DFT results

B2 CsI by LDA -> C$_{33}$ 29.7 GPa, C$_{44}$ 10.5 GPa, C$_{66}$ 10.5 GPa; vs experiment: C44 6.3 GPa (CsCl type, single crystal, 298 K)
monoclinic AuRbI$_3$ (C2/m) by r2SCANh -> mean atomic volume 42.5 Å³/atom; vs experiment: volume 40.85 Å³/atom (295 K, diffraction)